First-principles data

| compound | symmetry | system | functional | result | experiment |
|---|---|---|---|---|---|
| InMg$_2$N | R$\bar{3}$m | - | r2SCAN+D3(BJ)-ATM | heat of formation -0.6 eV per atom | - |
| rhodium diarsenide | P2$_1$/c | (001) surface, t$_{film}$ = 11.2 Å | vdW-DF-cx | electron work function 4.9 eV | - |
| LiBeSb | P4/nmm | - | r2SCAN meta-GGA | volume 18 Å^3/atom | LiBeSb (P63mc): volume 16.78 Å³/atom (diffraction) |
| TaZr$_2$C$_2$N | P3m1 | (11$\bar{2}$0) surface, t$_{film}$ = 6.5 Å | DFT (PBEsol) | surface formation energy 3.2 J m-2 | - |